Simulation summary

crystal, space group, system, functional, calculated minimum direct band gap [eV], experiment
monoclinic HfO2, -, uniaxial strain ∥ [010]: +1%, revTPSS, 4.112, "unstrained HfO2 (monoclinic, P21/c): smallest direct gap 5.61 eV (powder, 300 K, diffuse reflectance)"
ordered WS0.5Se0.5Te, No. 156, -, GLLB-SC, 1.323, -